First-principles data

## MgGa2SiN4 (space group I-42m), Ge substituting for Ga, 1 in 10
PET-OMat-S (machine-learned potential) results
substitutional energy: 1.0 eV

## barium titanium niobium oxide (Ba2TiNbO6) (space group Fm-3m)
DFT (r2SCAN) results
unit-cell edge length a: 8.098 Å

## TaNb2Mo5 (space group I4/mmm), neutral H interstitial, 32-atom cell, from the pure elements
hybrid DFT (HSE06) results
remark: doubtful: it includes the strain energy of another functional's geometry
formation energy: -0.2 eV

## Y-Cu-Al compound Y2Cu7Al (space group P-4m2), iron-for-copper substitution (site 2 of 5), substituted fraction x = 1/28
r2SCAN+rVV10 results
substitutional energy: 0.7 eV

## SrGe2I6, neutral germanium-on-iodine antisite defect (next to 1 Ge and 2 Sr) in a sheet, 27-site supercell
hybrid DFT (HSE06) results
remark: doubtful
E_vac − E_VBM: 5.8 eV

## tetragonal yttrium niobate, manganese-for-niobium substitution, substituted fraction x = 1/10
PBEsol0 results
calculated width of the largest electronic gap close to E_F: 4.466 eV
calculated energy gap between occupied and unoccupied states: 4.466 eV
net magnetic moment of the simulation cell (spin only): 2 Bohr magnetons
largest local magnetic moment (spin contribution): 1.675 Bohr magnetons
measured: YNbO4 (C2/c): optical gap = 4.4 eV (at an unstated temperature, from Tauc plots of transmittance, on a single crystal)

## Ag4Cu3Pd3 (space group Cmmm)
EAM (force field) results
average volume per atom: 15 Å³/atom

## Y-Ti-Pt-Al compound Y2TiPt3Al4 (space group P-4m2), neutral titanium-on-aluminum antisite defect (site 1 of 3), 30-site supercell
hybrid DFT (HSE06) results
mean density of states in a window of roughly ±0.4 eV centred on E_F: 0.564 states/eV per atom

## sillimanite (Al2SiO5) (space group Pnma), Bi substituting for Si, 1 in 4
hybrid DFT (HSE06) results
calculated width of the largest electronic gap close to E_F: 3.101 eV
calculated energy gap between occupied and unoccupied states: 1.577 eV
net magnetic moment of the simulation cell (spin only): 1 Bohr magnetons
largest local magnetic moment (spin contribution): 0.377 Bohr magnetons
measured: undoped Al2SiO5 (Pnma): band gap = 9.1 eV (single crystal, XPS valence edge plus core-level electron energy loss onset)

## ZrTi4 (space group C2/m), Sc substituting for Ti, 1 in 24
r2SCAN+SOC results
remark: doubtful: it includes the strain energy of another functional's geometry
substitutional energy: 0.2 eV

## B1 scandium monoselenide
PBEsol+SOC results
mean density of states in a window of roughly ±0.4 eV centred on E_F: 0.650 states/eV per atom

## Ni3Pt3Al2 (space group Fmmm)
WC results
remark: doubtful: it includes the strain energy of another functional's geometry
mixing energy relative to Ni3Al and Pt3Al in the Pm-3m structure: -37.69 meV atom⁻¹

## Sc-Rh-Cu compound Sc3Rh4Cu (space group R-3m), (10-10) face, 6.4 Å thin film
DFT (r2SCAN) results
vacuum work function: 3.9 eV

## C38-type manganese aluminum germanide, lithium-for-germanium substitution, substituted fraction x = 1/8
DFT (PBEsol) results
mean density of states in a window of roughly ±0.4 eV centred on E_F: 0.427 states/eV per atom
spin polarization ratio near the Fermi energy: -21.79 %
net magnetic moment of the simulation cell (spin only): 15.03 Bohr magnetons
largest local magnetic moment (spin contribution): 1.968 Bohr magnetons

## niobium vanadium carbide (NbV5C4) (space group P4/m)
hybrid DFT (HSE06) results
incompressibility: 310 GPa

## Y2GeCl2 (space group R-3m), two-dimensional (2D) nanosheet, 2-layer-thick film
r2SCAN+D3(BJ) results
EA: 4.1 eV

## L12 Rh3Ta (space group Pm-3m)
DFT (LDA) results
remark: doubtful: it includes the strain energy of another functional's geometry
formation enthalpy: -0.6 eV atom⁻¹

## Sc-Zr-Cu compound ScZr4Cu (space group P4/mmm), (110) face, 4.5 Å thin film
DFT (PBEsol) results
vacuum work function: 3.8 eV

## Ca-Mg compound Ca5Mg (space group P4/mmm), (110) face, 8.4 Å thin film
DFT (r2SCAN) results
average nearest-neighbor distance: 3.602 Å
slab thickness d between the centres of the outermost atoms: 5.528 Å
shortest interatomic distance: 3.334 Å

## Ru-Ir compound RuIr4 (space group I4/m), (110) face, 4.3 Å thin film
DFT (r2SCAN) results
E_surf: 3.5 J/m2

## Ti-Nb-Co-Al compound TiNbCo4Al2 (space group P-4m2), zirconium-for-niobium substitution, substituted fraction x = 1/4
DFT (PBEsol) results
mean density of states in a window of roughly ±0.4 eV centred on E_F: 0.799 states/eV per atom

## Pd2Au3In3 (space group P31m)
optB88-vdW results
mean density of states in a window of roughly ±0.4 eV centred on E_F: 0.252 states/eV per atom

## Fe-Co-Pd compound Fe3Co2Pd (space group P4/mmm), platinum-for-iron substitution (site 3 of 3), doped with 16.7% platinum
DFT (PBEsol) results
unit-cell edge length a: 2.715 Å
c-axis lattice parameter: 19.60 Å
average bond length at the dopant site (14 nearest neighbors): 2.735 Å
per-atom volume change ΔV/V_0: 2.701 %

## La-Pt-Al compound LaPt3Al2 (space group P6/mmm), lead-for-aluminum substitution, substituted fraction x = 1/12
DFT (r2SCAN) results
mean density of states in a window of roughly ±0.4 eV centred on E_F: 0.363 states/eV per atom

## hcp Ni (space group P63/mmc)
DFT (PBEsol) results
mean density of states in a window of roughly ±0.4 eV centred on E_F: 1.658 states/eV per atom
spin polarization ratio near the Fermi energy: -68.91 %
largest local magnetic moment (spin contribution): 0.634 Bohr magnetons
measured: Ni (fcc, Fm-3m): ordered moment = 0.6 μB (for Ni, 0 K, neutron diffraction)

## Nowotny–Juza lithium zinc arsenide, (110) face, 4.2 Å thin film
HISS+SOC results
EA: 2.4 eV

## Pb2As3O6Br (space group P21/m), silicon-for-arsenic substitution (site 1 of 3), substituted fraction x = 1/12
hybrid DFT (HSE06) results
remark: doubtful: differences from other cells or methods may come from unequal k-meshes, smearings or other settings
largest local magnetic moment (spin contribution): 0.141 Bohr magnetons

## V-Mo compound VMo4 (space group C2/m), (010) face, 6.6 Å thin film
DFT (r2SCAN) results
calculated VBM–CBM gap: 0.0 eV

## V-Mo compound V9Mo2 (space group C2/m), (110) face, 11.9 Å thin film
rev-vdW-DF2 results
remark: doubtful: it includes the strain energy of another functional's geometry
E_surf: 3.1 J/m2

## palladium titanium germanide (PdTi2Ge2) (space group P4/mbm)
PET-MAD-S 1.6 (machine-learned potential) results
formation enthalpy: -0.6 eV atom⁻¹

## Ca-Pd-Zn compound Ca2Pd3Zn (space group R-3m), neutral palladium-on-zinc antisite defect, 24-site supercell
DFT (PBEsol) results
mean density of states in a window of roughly ±0.4 eV centred on E_F: 0.365 states/eV per atom

## magnesium orthosilicate (space group P-3m1), gallium-for-silicon substitution, substituted fraction x = 1/6
HISS results
calculated width of the largest electronic gap close to E_F: 6.151 eV
calculated energy gap between occupied and unoccupied states: 1.002 eV
net magnetic moment of the simulation cell (spin only): 1 Bohr magnetons
largest local magnetic moment (spin contribution): 0.309 Bohr magnetons
measured: undoped Mg2SiO4 (forsterite, Pnma): band gap = 8.7 eV (300 K, normal-incidence specular reflectance)